DFT results

Ni2Al3 (space group R-3m, no. 166)
functional: DFT (PBEsol)
lattice constant a: 2.746 Å
c-axis lattice parameter: 29.79 Å
D_calc: 5.078 g/cm^3
mean nearest-neighbour distance: 2.459 Å
shortest interatomic distance d_min: 2.453 Å
expt.: Ni2Al3 (P-3m1): density = 4.787 g/cm³ (X-ray)

B2 ScMg, copper at the magnesium position (CuMg), sublattice concentration 1/16
functional: r2SCAN meta-GGA
lattice constant a: 3.575 Å
mean dopant–neighbour distance over the 8 closest atoms: 2.927 Å
volumetric strain based on volume per atom: -1.945 %

GaB2As3 (space group Imm2), C substituting for B, 10% C
functional: r2SCAN meta-GGA
lattice constant a: 3.575 Å
lattice parameter b: 10.73 Å
c-axis lattice parameter: 5.103 Å
mean dopant–neighbour distance over the 4 closest atoms: 2.106 Å
volumetric strain based on volume per atom: -0.319 %

Ta2ZrHfO8 (space group Pm, no. 6)
functional: r2SCAN meta-GGA
lattice constant a: 5.396 Å
lattice parameter b: 3.300 Å
c-axis lattice parameter: 7.798 Å

HgCd2SeTe2 (space group P3m1, no. 156), bromine at the selenium position (BrSe), sublattice concentration 1/4
functional: DFT (PBEsol)
lattice constant a: 4.565 Å
c-axis lattice parameter: 11.02 Å
mean dopant–neighbour distance over the 4 closest atoms: 2.932 Å
volumetric strain based on volume per atom: 2.570 %

NbSi2C3 (space group R3, no. 146), phosphorus at the carbon position (PC) (site 2 of 4), sublattice concentration 1/12
functional: DFT (PBE)
lattice constant a: 5.559 Å
c-axis lattice parameter: 16.37 Å
mean dopant–neighbour distance over the 4 closest atoms: 2.317 Å
volumetric strain based on volume per atom: 4.146 %

WMoB (space group P3m1)
functional: DFT (PBEsol)
lattice constant a: 3.059 Å
c-axis lattice parameter: 4.694 Å

Mo3NbS8 (space group Pmm2, no. 25)
functional: r²SCAN+D3(BJ)
lattice constant a: 3.214 Å
lattice parameter b: 12.16 Å
c-axis lattice parameter: 5.569 Å

copper metavanadate (space group P-1, no. 2)
functional: DFT (PBEsol)
lattice constant a: 3.587 Å
lattice parameter b: 4.966 Å
c-axis lattice parameter: 6.729 Å
expt.: a = 9.168, b = 3.543, c = 6.478 Å (triclinic, crystal structure determination, on the paper's own axes)

ordered Mo0.5W0.5O3 (space group P4mm, no. 99), tantalum at the tungsten position (TaW), sublattice concentration 1/4
functional: DFT (PBEsol)
lattice constant a: 5.330 Å
c-axis lattice parameter: 3.961 Å
mean dopant–neighbour distance over the 5 closest atoms: 1.937 Å
volumetric strain based on volume per atom: 0.900 %

cobalt triphosphide skutterudite, platinum at the cobalt position (PtCo), sublattice concentration 1/8
functional: DFT (PBEsol)
lattice constant a: 7.699 Å
mean dopant–neighbour distance over the 6 closest atoms: 2.341 Å
volumetric strain based on volume per atom: 2.382 %

Pd2Zr4O (space group Fd-3m, no. 227), nitrogen at the oxygen position (NO), sublattice concentration 1/4
functional: DFT (PBEsol)
lattice constant a: 12.38 Å
mean dopant–neighbour distance over the 6 closest atoms: 2.267 Å
volumetric strain based on volume per atom: 0.018 %

Zn2Mg2S3Se (space group P3m1, no. 156), antimony at the sulfur position (SbS) (next to 1 Mg and 3 Zn), 8.33% Sb-doped, at a (0001) biaxial strain of +1.6% (ordered structure's axes)
functional: DFT (PBEsol)
lattice constant a: 4.007 Å
c-axis lattice parameter: 12.94 Å
mean dopant–neighbour distance over the 4 closest atoms: 2.638 Å
volumetric strain based on volume per atom: 1.896 %

CaAl2Si2-type Cd2BaAs2 (space group P-3m1, no. 164)
functional: DFT (PBE)
lattice constant a: 4.590 Å
c-axis lattice parameter: 7.753 Å
expt.: a = 4.492, c = 7.689 Å (powder X-ray diffraction)

Ta3Ti3C4Si2 (space group P3m1, no. 156)
functional: DFT (PBE)
lattice constant a: 3.128 Å
c-axis lattice parameter: 17.78 Å

Ag3Au, (0001)-oriented slab, thickness ≈ 9 Å
functional: DFT (PBEsol)
lattice constant a: 5.728 Å
mean nearest-neighbour distance: 2.857 Å
thickness between the outermost atoms: 7.021 Å